Simulation summary

| formula | symmetry | case | functional | result | experiment |
|---|---|---|---|---|---|
| AlIn5As6 | Cm | - | DFT (PBEsol) | lattice parameter a 7.367 Å; b-axis length 12.76 Å; lattice parameter c 7.371 Å; mass density 5.339 g/cc; mean nearest-neighbour distance 2.559 Å; lattice parameter β (conventional cell) 109.4 degrees | - |
| FeNiB2 | I-4m2 | - | DFT (PBE) | lattice parameter a 2.954 Å; lattice parameter c 14.71 Å; mass density 7.045 g/cc; mean nearest-neighbour distance 1.956 Å; shortest interatomic contact 1.804 Å | - |
| NbWS3Se | - | atomically thin sheet | DFT (PBEsol) | lattice parameter a 3.261 Å; b-axis length 5.655 Å; out-of-plane distance between the outermost atoms 3.268 Å | - |
| In2SeS | R3m | Te substituting for Se, 1 in 7 | PBE+D3(BJ) | lattice parameter a 3.976 Å; lattice parameter c 24.84 Å; mean distance between the dopant and its 3 nearest neighbours 2.805 Å; change in cell volume per atom 1.740 % | - |
| In4Ga3As7 | Cm | - | DFT (PBEsol) | lattice parameter a 7.233 Å; b-axis length 4.174 Å; lattice parameter c 24.09 Å | - |
| MnFe5Se6 | P-3m1 | Sb_Se defect (site 2 of 3), 1 in every 18 substituted | DFT-LDA | lattice parameter a 3.592 Å; lattice parameter c 15.02 Å; mean distance between the dopant and its 6 nearest neighbours 2.533 Å; change in cell volume per atom 2.881 % | - |
| InGaSb2 | Cm | Pb_Ga defect (6-fold site), 1 in every 8 substituted | r2SCAN meta-GGA | lattice parameter a 6.593 Å; b-axis length 5.645 Å; lattice parameter c 11.21 Å; mean distance between the dopant and its 6 nearest neighbours 3.170 Å; change in cell volume per atom 1.956 % | - |
| MoPt2-type VPt2 | - | - | DFT (PBE) | lattice parameter a 2.743 Å; b-axis length 3.819 Å; lattice parameter c 8.417 Å; mass density 16.62 g/cc; mean nearest-neighbour distance 2.704 Å; shortest interatomic contact 2.700 Å | a = 2.724 Å (X-ray powder diffraction, on the paper's own axes) |
| rock-salt LaAs | Fm-3m | Sr substituting for La, 1 in 27 | DFT (PBEsol) | lattice parameter a 6.116 Å; mean distance between the dopant and its 6 nearest neighbours 3.122 Å; change in cell volume per atom 0.267 % | - |
| B19 MgCd | - | - | DFT (PBE) | lattice parameter a 5.037 Å; b-axis length 3.300 Å; lattice parameter c 5.212 Å; mass density 5.241 g/cc; mean nearest-neighbour distance 3.076 Å; shortest interatomic contact 3.076 Å | a = 5 Å (oP4, on the paper's own axes) |
| ZrTiSi4 | F222 | - | DFT (PBEsol) | lattice parameter a 4.923 Å; b-axis length 8.420 Å; lattice parameter c 8.727 Å; mass density 4.616 g/cc; mean nearest-neighbour distance 2.587 Å; shortest interatomic contact 2.571 Å | - |
| In2GaAl3N6 | Cm | - | DFT (PBEsol) | lattice parameter a 11.91 Å; b-axis length 3.248 Å; lattice parameter c 7.796 Å; lattice parameter β (conventional cell) 104.9 degrees | - |
| FePt2Ni | Pmmm | - | DFT (PBEsol) | lattice parameter a 2.676 Å; b-axis length 3.639 Å; lattice parameter c 5.384 Å; mass density 15.98 g/cc; mean nearest-neighbour distance 2.627 Å; shortest interatomic contact 2.624 Å | FePt2Ni (ferronickelplatinum, P4/mmm): density = 15.39 g/cm³ (calculated from X-ray cell) |
| LiAg2Al | Fm-3m | - | r2SCAN meta-GGA | lattice parameter a 6.274 Å | a = 6.316 Å (diffraction) |
| ZnSe (zinc(II) selenide) | - | (110) thin film, ~12 Å thick | DFT (PBE) | lattice parameter a 4.050 Å; b-axis length 5.727 Å; mean nearest-neighbour distance 2.441 Å; out-of-plane distance between the outermost atoms 10.48 Å | - |
| Ge2SSe | P2_1/m | Al_Ge defect (next to 2 S and 1 Se), 1 in every 16 substituted | rVV10 | lattice parameter a 4.551 Å; b-axis length 3.814 Å; lattice parameter c 10.81 Å; mean distance between the dopant and its 3 nearest neighbours 2.427 Å; change in cell volume per atom -0.634 % | - |
| rock-salt NaCl | Fm-3m | - | DFT (PBEsol) | lattice parameter a 5.610 Å | a = 5.627 Å |
| Li2SrGeS4 | I-42m | Ga_Ge defect, +0.8% biaxial strain in the (001) plane, 1/4 doping | DFT-LDA | lattice parameter a 6.505 Å; lattice parameter c 7.468 Å; change in cell volume per atom -0.567 % | - |
| CoNi2Si6 | C2/m | - | r2SCAN meta-GGA | lattice parameter a 5.336 Å; b-axis length 5.336 Å; lattice parameter c 8.461 Å | - |
| Ba2ZrPbO6 | P4/mmm | As_O defect (next to 2 Pb), 1 in every 24 substituted | DFT (PBE) | lattice parameter a 6.065 Å; lattice parameter c 4.445 Å; mean distance between the dopant and its 2 nearest neighbours 2.446 Å; change in cell volume per atom 4.344 % | - |
| TiO2 (titania) | P3_121 | - | DFT (PBEsol) | lattice parameter a 5.711 Å; lattice parameter c 6.276 Å | - |
| Ti3SnS8 | - | atomically thin sheet | r2SCAN meta-GGA | lattice parameter a 7.012 Å; out-of-plane distance between the outermost atoms 2.848 Å | - |
| SnSi4C5 | R3m | - | DFT (PBE) | lattice parameter a 3.194 Å; lattice parameter c 39.42 Å | - |
| MgZnF4 | P-42_1m | Al_Zn defect, 1 in every 4 substituted | DFT (PBE) | lattice parameter a 4.766 Å; lattice parameter c 6.273 Å; mean distance between the dopant and its 6 nearest neighbours 1.864 Å; change in cell volume per atom 0.989 % | - |
| MgSbSe3 | - | atomically thin sheet | DFT (PBE) | lattice parameter a 6.746 Å; mean nearest-neighbour distance 2.579 Å; out-of-plane distance between the outermost atoms 3.639 Å; average distance from Se to its 3 nearest neighbors 2.713 Å | - |
| BiRuO3 | R3c | - | DFT (PBEsol) | lattice parameter a 5.735 Å; lattice parameter c 12.41 Å; mass density 10.09 g/cc; mean nearest-neighbour distance 2.098 Å; average distance from Ru to its 6 nearest neighbors 2.043 Å | - |
| HfZr2CN2 | P3m1 | Ti_Hf defect, 1 in every 4 substituted | DFT (PBE) | lattice parameter a 3.253 Å; lattice parameter c 7.952 Å; mean distance between the dopant and its 6 nearest neighbours 2.266 Å; change in cell volume per atom -1.273 % | - |
| ThAl3 | P6_3/mmc | - | r2SCAN meta-GGA | lattice parameter a 6.542 Å; lattice parameter c 4.578 Å; mass density 6.125 g/cc; mean nearest-neighbour distance 2.845 Å; average distance from Th to its 12 nearest neighbors 3.229 Å | a = 6.5 Å (Ni3Sn type), density = 6.14 g/cm³ (hexagonal, powder, experimental density; X-ray density is identical) |
| LaPd2Al2 | P4/nmm | - | DFT (PBEsol) | lattice parameter a 4.402 Å; lattice parameter c 9.967 Å; mass density 6.978 g/cc; mean nearest-neighbour distance 2.666 Å; shortest interatomic contact 2.488 Å | a = 4.439, c = 9.915 Å (tetragonal CaBe2Ge2 type, powder X-ray diffraction) |
| Ca2TiSiO6 | P4/mmm | - | DFT (PBEsol) | lattice parameter a 3.747 Å; lattice parameter c 7.336 Å; mass density 4.064 g/cc; mean nearest-neighbour distance 1.964 Å; average distance from Si to its 6 nearest neighbors 1.822 Å | - |
| Mg2ZnO3 | P2/m | - | DFT-LDA | lattice parameter a 5.122 Å; b-axis length 2.962 Å; lattice parameter c 7.243 Å; lattice parameter β (conventional cell) 90.03 degrees | - |
| CrBr3 (chromium(III) bromide) | - | atomically thin sheet | DFT (PBE) | lattice parameter a 6.436 Å; mean nearest-neighbour distance 2.520 Å; out-of-plane distance between the outermost atoms 2.879 Å; average distance from Cr to its 6 nearest neighbors 2.520 Å | - |